First-principles data

When ZrNi₂Cd₃ (space group P6/mmm, No. 191) is calculated with vdW-DF2, the density of states within about 0.2 eV of the Fermi level is 0.857 states/eV per atom. We ran GGA-PBEsol on Y6In2CN (space group P4/mmm) and found that its density of states within about 0.2 eV of the Fermi level is 0.326 states/eV per atom. We ran M06-2X on C₅₂H₄₆O₄ (space group P1̄, No. 2) and found that its calculated smallest direct gap is 4.947 eV. When C₄OS₅ (space group Pc, No. 7) is calculated with HSE12s, the calculated smallest direct gap is 2.411 eV and the hole mass (harmonic mean over directions) is 1.950 m_e. When Mg₂SnO₄ (space group I4̄2d, No. 122) is calculated with DFT-LDA, the calculated smallest direct gap is 2.025 eV. When Ba₃InO₄F (space group I4/mcm, No. 140) is calculated with GGA-PBEsol, the electron effective mass is 0.43 m_e. When BaCaZrTiO₆ (space group P4mm, No. 99) is calculated with AM05, the volume is 13.6 Å³/atom. As measured, unstrained SrTaNO2 (I4/mcm) has an optical gap of 2.1 eV (powder, diffuse reflectance onset). When SrTaNO₂ (space group Ima2, No. 46) (-3% (001) biaxial strain) is calculated with DFT-LDA, the calculated smallest direct gap is 0.918 eV. When Pb₆SnO₈ (space group Fm3̄m, No. 225) is calculated with GGA-PBEsol, the lowest optical phonon at the zone centre (negative if imaginary) is -200.5 cm⁻¹. We ran DFT-LDA on Sn2Te3 (space group R-3m) and found that its density of states within about 0.2 eV of the Fermi level is 0.496 states/eV per atom. We ran GGA-PBEsol on Cs₂SCl₂Br₄ (space group I4/mmm, No. 139) (remark: doubtful) and found that its hole mass (harmonic mean over directions) is 0.955 m_e. We ran PET-OMat-S (machine-learned potential) on InSc4N5 (space group R-3m) and found that its shear modulus (Hill average) is 124.4 GPa, its Young's modulus (Hill average) is 305.3 GPa, its elastic constant C11 is 376.9 GPa, its elastic constant C12 is 100.4 GPa, its elastic constant C13 is 88.32 GPa and its elastic constant C33 is 371.8 GPa. We ran HSE on La₄Ni₃PdO₁₀ (space group P1̄, No. 2) and found that its calculated band gap is 2.85 eV. When W₃TaS₆Se₂ (space group P3m1, No. 156) is calculated with GFN1-xTB (tight binding), the density of states within about 0.4 eV of the Fermi level is 0.321 states/eV per atom. When AlAsSiS (space group P3m1, No. 156) (+0.5% (0001) biaxial strain) is calculated with LAK, the hole mass (harmonic mean over directions) is 0.563 m_e and the median energy of the optical transitions is 5.508 eV. We ran DFT-LDA on BiSb₃P₄Te₄ (space group P1, No. 1) (remark: without LO-TO splitting) and found that its highest zone-center phonon is 379 cm-1. We ran HSE on Sr₃Sb₂O₈ (space group R3̄m, No. 166) (+1% (0001) biaxial strain) and found that its calculated band gap is 4.39 eV. We ran GGA-PBEsol on Y3Ir (space group Cmcm) (at 4 GPa) and found that its volume is 24.4 Å³/atom. We ran MACE-MPA-0 (machine-learned potential) on MnCo₄Ga₃ (space group Pmmm, No. 47) and found that its volume is 12.0 Å³/atom. When unstrained ZrO2 (monoclinic, P21/c) is measured, the smallest direct gap is 5.3 eV (electron energy loss spectroscopy). When orthorhombic-I ZrO₂ (space group Pbca, No. 61) ([010], [001] shear strain component = +4.5%) is calculated with EV93, the calculated smallest direct gap is 4.031 eV. We ran rev-vdW-DF2 on I₂Br (space group C2, No. 5) ([100] axis strained uniaxially by -1%) and found that its electron effective mass is 0.71 m_e. In experiments on La2NiO4 (Cmce) at ambient pressure, the ordered moment is 1.7 μB (for Ni, roughly, by neutron diffraction). When LTO La₂NiO₄ (at 10 gigapascals) is calculated with GGA-PBEsol, the density of states within about 0.4 eV of the Fermi level is 0.253 states/eV per atom, the spin polarisation near the Fermi level is -39.59 % and the largest spin moment on one atom is 0.402 μB. When Rb₃RhH₆ (space group Fm3̄m, No. 225) (at 3 gigapascals) is calculated with MACE-MPA-0 (machine-learned potential), the volume is 14.8 Å³/atom. We ran GGA-PBEsol on NaBiZr₂O₆ (space group C2/m, No. 12) (remark: without LO-TO splitting) and found that its highest zone-center phonon is 746 cm-1.